DFT results

columbite cobalt niobate by DFT-LDA → volume per atom 10 Å³/atom; vs expt.: volume 11.32 Å³/atom (diffraction)